DFT results

Compound & Space group & System & Method & Remark & Result & observed \\
\hline
monoclinic ordered Sn$_{0.25}$Si$_{0.75}$O$_2$ & C2/m & at the lattice parameters of GeSi$_3$O$_8$ & B3LYP & - & calculated minimum direct band gap 6.948 eV & - \\
tetragonal Pt$_3$Zn & I4/mmm & - & hybrid DFT (HSE06) & - & E$_{form}$ -0.36 eV per atom & - \\
monoclinic ScTaO$_4$ & C2/c & at the lattice parameters of LuTaO$_4$ & DFT-PBEsol & - & lowest zone-center optical phonon frequency (negative if imaginary) 80.11 1/cm; ε$_∞$ (isotropic average) 5.342; n$_∞$ (orientational average) 2.311 & - \\
orthorhombic BaCaBeSb$_2$ & Cmc2$_1$ & +0.8% (100) biaxial strain & HISS & - & calculated band-gap energy 0.84 eV & - \\
tetragonal Ag$_2$InGaSe$_4$ & I$\bar{4}$2m & - & DFT-PBEsol & - & cell volume per atom 25.7 A^3/atom & - \\
cubic CaBeGe & F$\bar{4}$3m & - & HSEsol & - & calculated band-gap energy 1.05 eV & - \\
tetragonal Ti$_2$SiC & P4/mmm & +1% [100] uniaxial strain & hybrid DFT (HSE06) & - & calculated band-gap energy 0.00 eV & - \\
monoclinic SrSnP$_2$O$_8$ & C2/m & - & SevenNet-l3i5 (machine-learned potential) & without LO-TO splitting & top zone-centre optical mode 1138 1/cm & - \\
rhombohedral PtPbF$_6$ & R$\bar{3}$ & - & HSE12s & doubtful: it relaxed to a cell whose proportions differ from the given one's by over 8% & calculated band-gap energy 4.78 eV & - \\
rhombohedral ZrNb$_3$C$_3$ & R3m & P = 4.5 GPa & DFT (r2SCAN) & - & lowest zone-center optical phonon frequency (negative if imaginary) 66.29 1/cm & - \\
monoclinic Sn$_3$O$_4$ & P2$_1$/c & - & M06-HF & - & calculated band-gap energy 8.44 eV & Sn3O4 (P21/c): band gap 2.61 eV (nanostructure, diffuse reflectance) \\
ZrPdSi & P-6m2 & - & DFT (LDA) & - & cell volume per atom 16.0 A^3/atom & - \\